DFT results

Task: estimate the DFT-PBEsol result for rhombohedral Sr₄OSe₃ in R-3m, rhombohedral.
Answer: V/N 26 Å^3/atom

Task: estimate the r²SCAN+D3(BJ) result for BeSe in P63/mmc.
Answer: V/N 15 Å^3/atom

Q: What does DFT (LDA) give for trigonal SiC in P3m1, trigonal?
A: The V/N is 10 Å^3/atom.
In the lab, SiC (R3m) shows a volume of 10.36 Å³/atom (diffraction).

Q: What does DFT-r2SCAN give for rhombohedral Mg₃Zn₂SeTe₄ in R3m, rhombohedral?
A: The V/N is 30 Å^3/atom.